Within DFT-PBE, rhombohedral Te3MoO12 [R-3] is found to have an a-axis lattice constant of 10.49 angstrom, a unit-cell parameter c of 6.426 angstrom, a calculated density of 5.460 g/cc, a mean NN distance of 1.926 angstrom, a d_min(Mo–first shell) of 1.907 angstrom and a maximum first-shell Mo–neighbour separation r_max of 1.907 angstrom.

hexagonal MoWSe2Te2 [P-6m2] was studied in rev-vdW-DF2, where its a-axis lattice constant equals 3.412 angstrom, its unit-cell parameter c equals 13.61 angstrom, its calculated density equals 8.384 g/cc and its mean NN distance equals 2.640 angstrom.

hexagonal strontium cobalt molybdenum oxide Sr3Co2MoO9 [P6_3/mmc] was studied in PBE+U, where its a-axis lattice constant equals 5.500 angstrom and its unit-cell parameter c equals 13.70 angstrom.

rhombohedral ordered InSe0.5S0.5 [R3m] was studied in PBE+D3(BJ), where its a-axis lattice constant equals 3.960 angstrom, its unit-cell parameter c equals 24.54 angstrom, its calculated density equals 5.094 g/cc and its mean NN distance equals 2.598 angstrom.

Within DFT (LDA), Pt3PdGeSi3 [Pm] (-2% uniaxial strain along [100]) is found to have an a-axis lattice constant of 5.459 angstrom, a b lattice parameter of 3.616 angstrom, a unit-cell parameter c of 5.989 angstrom, a calculated density of 11.92 g/cc, a mean NN distance of 2.412 angstrom and a d_min(Pt–first shell) of 2.391 angstrom.

As measured, HfSe2 (P-3m1) has a = 3.741 Å (CdI2 type) and a density of 7.46 g/cm³. 1T-HfSe2 [P-3m1] was studied in PBE+D3(BJ), where its a-axis lattice constant equals 3.714 angstrom, its unit-cell parameter c equals 6.079 angstrom, its calculated density equals 7.693 g/cc, its mean NN distance equals 2.666 angstrom and its minimum pair distance r_min around Hf sites equals 2.666 angstrom.

Experiment gives Ta3AlC2 (P63/mmc) a = 3.09, c = 19.135 Å (293 K, diffraction) and a density of 12.2 g/cm³ (theoretical density from lattice parameters). Ta3AlC2 [P63/mmc] was studied in DFT-PBE, where its a-axis lattice constant equals 3.101 angstrom, its unit-cell parameter c equals 19.26 angstrom, its calculated density equals 12.30 g/cc, its mean NN distance equals 2.309 angstrom, its d_min(Al–first shell) equals 2.863 angstrom and its maximum first-shell Al–neighbour separation r_max equals 3.101 angstrom.

orthorhombic ordered W0.5Mo0.5O3 [Cmm2] was studied in DFT-r2SCAN, where its a-axis lattice constant equals 10.72 angstrom, its b lattice parameter equals 10.74 angstrom, its unit-cell parameter c equals 3.913 angstrom, its calculated density equals 5.540 g/cc and its mean NN distance equals 1.774 angstrom.

Within DFT-PBEsol, trigonal NbSiC2 [P3m1] is found to have an a-axis lattice constant of 3.208 angstrom, a unit-cell parameter c of 10.90 angstrom, a calculated density of 4.957 g/cc and a mean NN distance of 1.960 angstrom.

Within DFT-PBE, InGaPSb [Pmm2] is found to have an a-axis lattice constant of 4.253 angstrom, a b lattice parameter of 4.316 angstrom, a unit-cell parameter c of 6.124 angstrom, a calculated density of 4.982 g/cc, a mean NN distance of 2.559 angstrom and a d_min(Sb–first shell) of 2.658 angstrom.

orthorhombic calcium lead tin oxide CaPbSn2O6 [Amm2] was studied in DFT-PBE, where its a-axis lattice constant equals 4.150 angstrom, its b lattice parameter equals 8.109 angstrom, its unit-cell parameter c equals 8.129 angstrom, its calculated density equals 7.050 g/cc, its mean NN distance equals 2.158 angstrom and its d_min(Pb–first shell) equals 2.494 angstrom.

tetragonal NiAg intermetallic [P4/mmm] was studied in DFT-PBEsol, where its a-axis lattice constant equals 2.693 angstrom, its unit-cell parameter c equals 3.711 angstrom, its calculated density equals 10.28 g/cc, its mean NN distance equals 2.659 angstrom and its minimum pair distance r_min around Ag sites equals 2.659 angstrom.